GaS (space group R-3m) by HSE06+D3 -> computed smallest valence-to-conduction band separation at the same k-point 2.58 eV, bandgap calculated with spin–orbit coupling (SOC) 2.24 eV, mass per unit volume 4.04 g/cm³, energy relative to competing phases 6 meV/atom; vs measured: GaS (3-layer polytype, R-3m): band gap = 2.55 eV (film, room-temperature photoluminescence); GaS (hexagonal (lamellar), P63/mmc): density = 3.86 g/cm³
orthorhombic Cu8GeS6 by HSE06 -> computed smallest valence-to-conduction band separation at the same k-point 1.71 eV, bandgap calculated with spin–orbit coupling (SOC) 1.71 eV, mass per unit volume 5.28 g/cm³, energy relative to competing phases 25 meV/atom; vs measured: density = 5.28 g/cm³ (theoretical density from X-ray cell)